Computed values

formula; space group; observed; method; remark; result
Ruddlesden-Popper Sr2TiO4; -; -; r2SCAN; the highest polar mode's; TO phonon at Γ 546 cm⁻¹
α-WCl6; -; a = 6.088, c = 16.68 Å (α); optB86b-vdW; -; "lattice constant a 6.063 Å; lattice constant c 16.663 Å"
orthorhombic Cr7C3; -; volume 9.63 Å³/atom (diffraction); revTPSS; -; volume 9.2 Å³/atom
HfMo2; Fd-3m; a = 7.577 Å (diffraction); r2SCAN+D4; -; lattice constant a 7.537 Å
GdVO4; I41/amd; bulk modulus 114.6 GPa (powder, ultrasonic measurements); r2SCANh; -; bulk modulus 137 GPa
zinc-blende BP; F-43m; C44 160 GPa (293 K); r2SCANh; -; "elastic constant C33 368 GPa; elastic constant C44 201 GPa; elastic constant C66 201 GPa"
Fe2Ge3; P-4c2; -; LAK; -; spin moment of Fe 2.49 μB
C15 NbCo2; Fd-3m; a = 6.758 Å (C15 Cu2Mg type); revPBE; -; lattice constant a 6.764 Å